Computed values

Compound, Symmetry, Case, Theory, Remark, Result, observed
C₂Si₃, I4̄m2, -, HSE06, -, calculated band gap 0.0 eV, -
Bi₄SSe₃Te₂, R3m, -, r2SCAN0, -, calculated smallest direct gap 1.858 eV, -
CdCN₂ (cadmium carbodiimide), R3̄m, +2.4% shear strain between [11-20] and [0001], HSE06+BSE, -, binding energy of the lowest direct exciton 0.448 eV; refractive index at 589 nm with excitons 2.172, -
Co₄RhRu, C2/m, -, HSE03, -, calculated band gap 0.0 eV, -
Au₂Gd₂In, P4/mbm, -, MACE-MPA-0 (machine-learned potential), -, shear modulus (Hill average) 31.24 GPa; Young's modulus (Hill average) 82.81 GPa; elastic constant C11 111.0 GPa; elastic constant C12 65.87 GPa; elastic constant C13 62.73 GPa; elastic constant C33 106.8 GPa, -
Sc₂C (discandium carbide), P3̄m1, -, HSEsol, -, density of states within about 0.2 eV of the Fermi level 0.543 states/eV per atom; mean Fermi velocity 2.715 10⁵ m/s, -
Hg2ZnSeTe2, P3m1, at 6 GPa, r2SCANh, -, calculated smallest direct gap 0.310 eV, -
GeSi5, P-3m1, -1% uniaxial strain along [0001], PBEsol, -, "energy relative to the unstrained cell 1.113 meV/atom; uniaxial stress, positive in tension -1.727 GPa", -
1T-vanadium(IV) selenide, -, -, PBEsol+DMFT, -, largest lasting moment of a d shell in the paramagnet 0.659 μB; largest instantaneous moment of a d shell 1.946 μB; mass enhancement of the quasiparticles 1.644, -
InV₃, P4/mmm, on the lattice of Nb3In, rev-vdW-DF2, -, density of states within about 0.2 eV of the Fermi level 1.454 states/eV per atom; mean Fermi velocity 1.664 10⁵ m/s, -
AuNaSe, P6₃/mmc, -, PET-MAD-S 1.6 (machine-learned potential), -, shear modulus (Hill average) 12.05 GPa; Young's modulus (Hill average) 32.92 GPa; elastic constant C11 101.4 GPa; elastic constant C12 78.46 GPa; elastic constant C13 14.31 GPa; elastic constant C33 36.56 GPa, -
V7Rh, I4/mmm, -1% biaxial strain in the (001) plane, PBEsol, -, volume 13 Å³ per atom, -
CdIr₂Sc, Fm3̄m, -, MS2, -, volume 16 Å³ per atom, -
YRh2InGe, P4/nmm, -, PBEsol, -, energy of formation -0.8 eV per atom, -
Cs₃O₄RbRh, Cm, +3.6% shear strain between [010] and [100], mBEEF, -, largest spin moment on one atom 1.622 μB, -
As₂BaCaHg, Cmc2₁, -, r2SCAN, -, calculated band gap 0.5 eV, -
Ba₂O₂SnTe₂, P2₁/m, -, PBEsol, -, median energy of the optical transitions 4.822 eV, -
ordered NbSe₀.₇₅S₁.₂₅, P3m1, -, HSE06+D3(BJ), -, density of states within about 0.4 eV of the Fermi level 0.449 states/eV per atom, -
BaCsP, P4/nmm, -, MACE-MPA-0 (machine-learned potential), -, volume 42 Å³ per atom, -
NScSnZr, P6̄m2, -, r2SCAN, -, density of states within about 0.2 eV of the Fermi level 0.340 states/eV per atom, -
YCu2O4, I41/a, -1.5% biaxial strain in the (001) plane, PBEsol, -, volume 11 Å³ per atom, -
KRuBi2O6, R3, -, SevenNet-l3i5 (machine-learned potential), -, energy of formation -1.2 eV per atom, -
Ge₄Mn₄Y₃, Immm, -, vdW-DF2, -, density of states within about 0.4 eV of the Fermi level 0.934 states/eV per atom; spin polarisation near the Fermi level -37.31 %; largest spin moment on one atom 2.729 μB, -
Co₄NiSi₅, P4/m, -, SOGGA, -, density of states within about 0.2 eV of the Fermi level 0.580 states/eV per atom; spin polarisation near the Fermi level -0.21 %; largest spin moment on one atom 0.145 μB, -
DyNaSSe, R3m, -, PBEsol, -, density 5.251 g/cm³; mean distance to the nearest neighbour 2.803 Å; lattice constant a 4.007 Å; lattice constant c 20.23 Å; mean distance from the Dy site to its 6 nearest neighbours 2.781 Å, -
NbNi₂Si₂Ta, Pmn2₁, at 4 GPa, r2SCAN, -, calculated band gap 0.0 eV, -
MgCd2Zn2O5, I-4m2, -0.8% biaxial strain in the (001) plane, PBEsol, -, volume 13 Å³ per atom, -
In4Hf2SiO12, P1, -, r2SCAN, -, density 7.731 g/cm³; mean distance to the nearest neighbour 1.966 Å; lattice constant a 5.933 Å; lattice constant b 6.152 Å; lattice constant c 6.332 Å; mean distance from the Si site to its 6 nearest neighbours 1.967 Å, -
V2MoO8, C2, -, PBEsol, doubtful: a label or description may not fit the structure that was computed, energy relative to the Cmm2 order 5.327 meV/atom, -
AgCa₂Ni₄Sn₃, P4̄m2, -, PBEsol, -, volume 19 Å³ per atom, -
B₄CrMoNb₄, P4/m, -, OFR2, -, calculated band gap 0.0 eV, -
MnPd, P4/mmm, -0.75% uniaxial strain along [001], PBEsol, -, lattice constant a 2.792 Å; lattice constant c 3.593 Å; density 9.568 g/cm³; mean distance to the nearest neighbour 2.669 Å; shortest distance from Mn to its first shell of neighbours 2.669 Å; longest distance from Mn to its first shell of neighbours 2.792 Å, "unstrained MnPd (P4/mmm): a = 2.877, c = 3.585 Å (diffraction)"